Calculated properties

Measurements on SnPbCs2I6 (alloy, Pnma) find a band gap of 1.35 eV (film, optical absorption onset). At the HSE level, trigonal SnPbCs2I6 (No. 164) shows a computed band-gap energy of 2.66 eV.
Measurements on BeO (P63mc) find a density of 3 g/cm³ (alpha, hexagonal) and a cohesive energy of 1172 kJ/mol, or 6.073 eV per atom (heats of formation). According to GGA-PBE, wurtzite beryllium oxide (No. 186) has a density of 2.96 g cm⁻³, a formation energy with respect to competing phases of -2735 meV atom⁻¹ and a cohesive energy E_c of 6.16 eV/atom.
At the GGA-PBE level, GdVO4 (I41/amd) shows a formation enthalpy of -3.02 eV/atom.
Experiment gives MnBr2 (trigonal, P-3m1) an ordered moment of 5 μB (for Mn, 1.35 K). At the r²SCAN+U+rVV10 level, trigonal manganese(II) bromide (No. 164) shows a maximum local moment m_max of 4.55 μB, a μ_0M of 0.37 T and a FM stabilisation energy against the most favourable competing order of -22 meV per magnetic atom.